Simulation summary

Mg2SbN3 (C2/m)
functional: HSE06
calculated least direct gap: 3.71 eV
calculated band gap with spin-orbit coupling: 3.61 eV
density: 5.54 g/cm³
energy above competing phases: 46 meV/atom

MgZn3Te4 (I-42m)
functional: HSE06
calculated least direct gap: 2.39 eV
experimental value: MgZn3Te4 (alloy, F-43m): band gap 2.4 eV (UV-vis-NIR transmittance)

SrMo2O4(AsO4)2 (P21/c)
functional: HSE06
calculated least direct gap: 4.43 eV
calculated band gap with spin-orbit coupling: 4.33 eV

Zn2GeTe4 (I-42m)
functional: r2SCAN+rVV10
calculated least direct gap: 1.16 eV

ZnAlAsS (Pmn2_1)
functional: r2SCANh
calculated least direct gap: 2.29 eV
calculated band gap with spin-orbit coupling: 2.26 eV
density: 3.91 g/cm³
energy above competing phases: 11 meV/atom

beta-aluminum titanate (Cmcm)
functional: HSE06
calculated least direct gap: 5.10 eV
density: 3.74 g/cm³
energy above competing phases: 18 meV/atom
experimental value: density 3.702 g/cm³

Mg2Sn2As3P (C2)
functional: HSE06
calculated least direct gap: 1.44 eV

Mg2CdSe3 (Cmc2_1)
functional: HSE06
calculated least direct gap: 2.98 eV

rubidium pentafluoroantimonate (Cmcm)
functional: HSE06
calculated least direct gap: 6.07 eV
calculated band gap with spin-orbit coupling: 6.02 eV
density: 4.00 g/cm³
energy above competing phases: -47 meV/atom

Na2TlCl3 (Pmc2_1)
functional: HSE06
calculated least direct gap: 4.60 eV

Mg2CdZn2Se5 (Imm2)
functional: r2SCAN
calculated least direct gap: 1.97 eV

La2HgS4 (C2/m)
functional: HSE06
calculated least direct gap: 3.12 eV

orthorhombic perovskite erbium aluminate
functional: HSE06
remark: 4f levels left out
calculated least direct gap: 7.80 eV
calculated band gap with spin-orbit coupling: 7.70 eV

Au2SiF8 (P-1)
functional: HSE06
calculated least direct gap: 2.93 eV

MgHgSe2 (I-42d)
functional: HSE06
calculated least direct gap: 1.69 eV

chalcopyrite-type CuPN2
functional: HSE06
calculated least direct gap: 3.64 eV

clinopyroxene magnesium metagermanate
functional: HSE06
calculated least direct gap: 4.73 eV
experimental value: MgGeO3 (Pbca): optical gap 5.68 eV (polycrystal, 295 K, diffuse reflectance)

Cs2Re2S5 (R-3c)
functional: HSE06
calculated least direct gap: 1.79 eV

NaSn3SbTe5 (R3m)
functional: HSE06
calculated least direct gap: 0.36 eV
density: 5.86 g/cm³
energy above competing phases: 5 meV/atom

GeSi3 (P-4m2)
functional: HSE06
calculated least direct gap: 1.20 eV

Bi4Te5S (R-3m)
functional: HSE06
calculated least direct gap: 0.70 eV

NaTaN2 (I-42d)
functional: HSE06
calculated least direct gap: 3.87 eV

Ag2GeTe2S (Cmc21)
functional: HSE06
calculated least direct gap: 0.89 eV
calculated band gap with spin-orbit coupling: 0.61 eV

Mg2SnS4 (Pnma)
functional: HSE06
calculated least direct gap: 3.24 eV
experimental value: band gap 2.05 eV (orthorhombic, approximate)